Computed values

Crystal & Space group & System & Method & Remark & Magnetization M [μ_B/atom] & experiment \\
\hline
ferrite (iron) & - & (001)-plane biaxial strain: +3%, cell clamped out of plane & LDA & - & 2.06 & unstrained Fe (Im-3m): saturation moment per atom 2.22 μB (magnetization) \\
tetragonal Rb3PbMn2F9 & P4/mmm & - & PBE+U & - & 0.00 & - \\
orthorhombic PdNi7 & Pmmm & (001)-plane biaxial strain: +1.5%, cell clamped out of plane & PBE & - & 0.60 & - \\
rhombohedral Mn3PO7 & R3m & - & r2SCAN & - & 1.09 & - \\
orthorhombic WFe & Cmmm & (001) biaxial strain, ε = -3.6% & PBEsol & - & 0.00 & - \\
antiperovskite MgCCo3 & - & - & PBE & - & 0.19 & - \\
NbV2MoS6 & R3 & - & PBEsol & - & 0.06 & - \\
orthorhombic MnFePtCo & Pmmm & (100)-plane biaxial strain: +1%, cell clamped out of plane & PBE & doubtful & 0.00 & - \\